Computed values

At the SevenNet-l3i5 (machine-learned potential) level, ordered SnS0.25Te0.75 [Pm, monoclinic] shows a lowest optical-branch frequency at the BZ center (negative for an imaginary mode) of 34.20 1/cm. According to PBEsol, β-Sn [I41/amd, tetragonal] (at 1 GPa) has an in-plane ρλ product of 7.721 10⁻¹⁶ Ω m² and a ρλ along the c-axis of 9.073 10⁻¹⁶ Ω m². According to PBE+D3, rock-salt LiI (remark: without LO-TO splitting) has a highest-frequency Γ mode without LO–TO splitting of 135 1/cm. Measurements on LiI (Fm-3m) find a highest zone-centre phonon of 144 cm⁻¹ (film, far-infrared transmission). According to HSE06@PBE, BaS [P63/mmc] (+2.4% uniaxial strain along [1-100], other dimensions held) has a theoretical minimum direct band gap of 3.367 eV. In experiments on unstrained BaS (phase not stated), the smallest direct gap is 3.94 eV (2 K, at X). According to HSE06@PBE, a sheet of Sb2Te3 (+1.6% uniaxial strain along a shortest lattice vector) has an electron affinity (EA) of 4.28 eV. According to PBEsol, ordered Sn0.5Si0.25Ge0.25O2 [Cmmm, orthorhombic] has a formation energy from the elements of -1.91 eV per atom. According to PBE+U, Na6Cr6NiO14 (sodium chromium nickel oxide) [R-3, rhombohedral] has a magnetic moment per atom of 0.67 μB/atom. According to PBEsol, ordered Hg0.5Zn0.5Te [P3m1, trigonal] (remark: doubtful: the gap is so narrow that the bands may be crossed or inverted) has a theoretical minimum direct band gap of 0.069 eV. According to MACE-MPA-0 (machine-learned potential), cassiterite (SnO2) (+3% biaxial strain in the (001) plane) has a cell volume per atom of 13.0 Å³/atom. Measurements on unstrained SnO2 (P42/mnm) find a volume of 11.92 Å³/atom (diffraction). According to PBEsol, Mg2OsH6 (magnesium osmium hydride) [Fm-3m, cubic] (+1% biaxial strain in the (111) plane) has a unit cell dimension a of 6.645 Å, a D_calc of 5.544 g/cm3, a mean nearest-neighbour distance of 1.839 Å, a shortest H nearest-neighbour distance of 1.696 Å, a first-shell H bond distance (max.) of 1.696 Å and a strain perpendicular to the (111) plane of -0.549 %. As measured, unstrained Mg2OsH6 (K2PtCl6 type, Fm-3m) has a = 6.683 Å (powder, X-ray and neutron diffraction). According to PBE, Ba2HfNbO6 (barium hafnium niobium oxide) [P4/mmm, tetragonal] has a cell volume per atom of 14.5 Å³/atom. According to SevenNet-0 (machine-learned potential), Ta2O5 (tantalum oxide) [Pmmn, orthorhombic] has a formation energy from the elements of -2.89 eV per atom. Measurements on Ta2O5 (phase not stated) find a formation enthalpy of -2100 kJ/mol (298 K). At the PBE level, Sb5As3 [Cm, monoclinic] shows a cell volume per atom of 28.7 Å³/atom. At the r2SCAN+rVV10 level, PdO8ICl [R3, rhombohedral] shows a cell volume per atom of 14.2 Å³/atom. At the PET-MAD-S 1.6 (machine-learned potential) level, SnSi9 [R3m] shows an incompressibility of 80 GPa. According to PBEsol, ordered Sc0.5In0.5N [C2/m, monoclinic] (+3% biaxial strain in the (001) plane) has a cell volume per atom of 12.3 Å³/atom. At the LDA level, W3Hf4MoSi8 [Pm] (on the lattice of W3Ti4MoSi8) shows a theoretical bandgap energy of 0.00 eV. According to SevenNet-0+D3(BJ) (machine-learned potential), CuZrTeO6 [P42nm, tetragonal] has a lowest optical-branch frequency at the BZ center (negative for an imaginary mode) of 47.99 1/cm. According to PBEsol, tetragonal double perovskite Sr2CdWO6 [I4/m, tetragonal] has a cell volume per atom of 13.5 Å³/atom. At the HSE06 level, cubic ScF3 shows a theoretical bandgap energy of 8.70 eV. According to PET-OMAD-S+D3(BJ) (machine-learned potential), Ga2NP [P-6m2, hexagonal] (remark: doubtful: it relaxed to a cell whose proportions differ from the given one's by over 8%) has a formation energy from the elements of 0.35 eV per atom. According to r²SCAN, Ge5SiN8 [I-4] has a lowest optical-branch frequency at the BZ center (negative for an imaginary mode) of 162.8 1/cm, an average high-frequency dielectric constant of 5.127, a static refractive index n(0) averaged over directions of 2.264 and a birefringence Δn (n_e − n_o) of -0.004. According to PET-OMAD-S (machine-learned potential), intermetallic RuIn3 [P42/mnm, tetragonal] (+3% uniaxial strain along [001], other dimensions held) has a strain-induced change in total energy of 7.156 meV per atom and a uniaxial stress (tension positive) of 3.378 GPa. At the mBJ level, ordered Ca0.5Sr0.5TiO3 [P4/mmm, tetragonal] shows a theoretical bandgap energy of 2.94 eV. At the GW (G0W0 from PBE) level, AlN (aluminum nitride) [F-43m, cubic] shows a theoretical bandgap energy of 4.69 eV. Experiment gives it a band gap of 5.34 eV (zinc blende, indirect). According to r²SCAN, Heusler MnCo2Ge has a magnetic moment per atom of 1.26 μB/atom. Experimentally, it has a saturation moment per atom of 1.232 μB. According to HSE06@PBE, Zn2SSe [Cm] has a theoretical minimum direct band gap of 2.787 eV. At the PET-OMat-S (machine-learned potential) level, ordered In0.8Al0.2P0.4As0.6 [I-4m2, tetragonal] shows a formation energy from the elements of -0.27 eV per atom. At the PBE level, MgCu5O6 (magnesium copper oxide) [Cm, monoclinic] shows a cell volume per atom of 11.8 Å³/atom. At the LDA level, ordered Hg0.4Zn0.6Se0.2Te0.8 [Imm2, orthorhombic] (-1.5% biaxial strain in the (001) plane) (remark: doubtful) shows a strain-induced change in total energy of 2.683 meV per atom. According to PBE, ordered Si0.5Ge0.5 [P3m1, trigonal] (-0.5% uniaxial strain along [1-100]) has a lowest optical-branch frequency at the BZ center (negative for an imaginary mode) of 61.42 1/cm. According to PBE, ordered Mo0.5W0.5S2 [P-3m1, trigonal] (remark: doubtful: it includes the strain energy of another functional's geometry) has a formation energy from the elements of -0.85 eV per atom.